Calculated properties

MnTiF6 (space group Fm-3m), -1% biaxial strain in the (111) plane by PBEsol (remark: doubtful) => hole mass (harmonic mean over directions) 1.379 m_e
rock-salt AlN by r²SCAN => volume 8.2 Å³/atom; vs expt.: AlN (P63mc): volume 10.43 Å³/atom (diffraction)
Cu₂Au₉Mn (space group P4/mmm), under an applied pressure of 5 GPa by r²SCAN => volume 16.0 Å³/atom
FeRb₃O₄ (space group I4/mmm) by MACE-MPA-0 (machine-learned potential) => elastic constant C44 10.90 GPa, Poisson's ratio (Hill average) 0.254, longitudinal speed of sound in a polycrystal 3.587 km/s, transverse speed of sound in a polycrystal 2.060 km/s, elastic Debye temperature 249.0 K
PdNi2In (space group P4/mmm) by PBEsol => density of states within about 0.2 eV of the Fermi level 1.015 states/eV per atom, mean Fermi velocity 2.537 10⁵ m/s, spin polarisation near the Fermi level -42.89 %, shear modulus (Hill average) 64.13 GPa, Young's modulus (Hill average) 171.2 GPa, elastic constant C11 231.4 GPa
Al₅GaInSb₇ (space group R3m) by PET-OMAD-S (machine-learned potential) => elastic constant C44 23.55 GPa, Poisson's ratio (Hill average) 0.267, Vickers hardness (empirical estimate) 4.065 GPa, longitudinal speed of sound in a polycrystal 4.257 km/s, transverse speed of sound in a polycrystal 2.402 km/s, elastic Debye temperature 256.6 K
Ru₄La₂GeSb₃ (space group P-4m2) by SevenNet-0 (machine-learned potential) => energy of formation -0.59 eV/atom
IrBO₃ (space group R-3c) by r²SCAN => median energy of the optical transitions 7.059 eV
IrCo₃Ti₄As₄ (space group P-43m) by GW (G0W0 from HSE06) => onset of strong absorption (10 per μm) 2.857 eV, reflectance at 589 nm 39.99 %, refractive index at 589 nm 4.440, extinction coefficient at 589 nm 0.001, refractive index at 193 nm 1.887, extinction coefficient at 193 nm 2.193
ZrNi2Ge (space group P63/mmc), +2.4% biaxial strain in the (0001) plane, other dimensions held by r²SCAN => density of states within about 0.2 eV of the Fermi level 0.675 states/eV per atom, energy relative to the unstrained cell 20.90 meV/atom, mean in-plane stress, positive in tension 9.360 GPa
ZrNbN₂ (space group P-6m2) by PBEsol (remark: doubtful) => mean Fermi velocity 4.323 10⁵ m/s
Ni₂Pt₂Co₃Mn (space group P-4m2), under an applied pressure of 16 GPa by HSE06 => theoretical band gap 0.00 eV
V2TiReS8 (space group Pmm2) by r2SCAN+D3(BJ) => volume 17.6 Å³/atom
GeSi5 (space group P-3m1) by GFN1-xTB (tight binding) (remark: without LO-TO splitting) => top optical phonon 445 cm-1
MoVB₂ (space group Amm2) by PBEsol+DMFT => largest lasting moment of a d shell in the paramagnet 0.142 μB, largest instantaneous moment of a d shell 1.763 μB, mass enhancement of the quasiparticles 1.152
LuHI₂ (space group P6₃/mmc), uniaxially strained by +0.8% along [11-20] by HSE06+D3 => lattice constant a 3.915 Å, mean distance to the nearest neighbour 2.658 Å, shortest distance from I to its first shell of neighbours 3.067 Å, longest distance from I to its first shell of neighbours 3.076 Å
NiZrO3 (space group R-3) by MACE-MPA-0 (machine-learned potential) => bulk modulus 151 GPa
V2Ni3Pd3 (space group Fmmm) by optB88-vdW (remark: doubtful: it includes the strain energy of another functional's geometry) => energy of formation -0.14 eV/atom
Ti₈SiC₃ (space group R-3m) by PBEsol (remark: doubtful: two programs disagree under PBEsol) => extinction coefficient at 589 nm 2.497
urea (CH₄N₂O) by CHGNet 0.3.0+D3(BJ) (machine-learned potential) (remark: without LO-TO splitting) => top optical phonon 3438 cm-1; vs expt.: CH4N2O (P-421m): highest zone-centre phonon 3453 cm⁻¹ (film, FTIR transmission)
Y₅SbBi₄ (space group I4/m) by MACE-MPA-0 (machine-learned potential) => bulk modulus 53 GPa
Ni₂KTe₂ (space group I4/mmm) by r²SCAN => energy of formation -0.44 eV/atom
Mg₂BaSi₂O₇ (space group C2/c), +4.5% (001) biaxial strain, out-of-plane dimension fixed by HSE06 => lowest optical phonon at the zone centre (negative if imaginary) 49.24 cm⁻¹
ordered Cd₀.₆Zn₀.₄Se₀.₆Te₀.₄ (space group Cm), uniaxially strained by -1.5% along [100] by HSE06 => theoretical smallest direct gap 1.377 eV
ScGe₂BiTe₅ (space group P3m1), -3% (0001) biaxial strain, out-of-plane dimension fixed by GW (G0W0 from PBEsol) => theoretical band gap 0.58 eV
ordered Mo₀.₅W₀.₅RuCo₂ (space group Amm2) by PBEsol+DMFT => largest lasting moment of a d shell in the paramagnet 0.244 μB, largest instantaneous moment of a d shell 1.769 μB, mass enhancement of the quasiparticles 1.420
HgTe (space group F-43m), -3% biaxial strain in the (110) plane by LDA => energy relative to the unstrained cell 13.70 meV/atom, mean in-plane stress, positive in tension -2.165 GPa
Mo₉Ta₂ (space group C2/m), under +1.5% shear between [001] and [010] by LDA => density of states within about 0.4 eV of the Fermi level 0.536 states/eV per atom
MgSe₂ (space group Pa-3), lattice fixed to that of MgTe₂ by PBEsol => mean electron mass 0.62 m_e
MoTi₂Ge₂Si₄ (space group C222), (100) in-plane biaxial strain of +0.75% by AM05 => density of states within about 0.2 eV of the Fermi level 0.310 states/eV per atom
Zn₁₇Y₂ (space group R-3m) by PBEsol => reflectance at 589 nm 60.85 %, refractive index at 589 nm 4.146, extinction coefficient at 589 nm 3.985, refractive index at 193 nm 0.443, extinction coefficient at 193 nm 2.147
PtIr3Ge2 (space group P-6m2) by N12 => volume 14.4 Å³/atom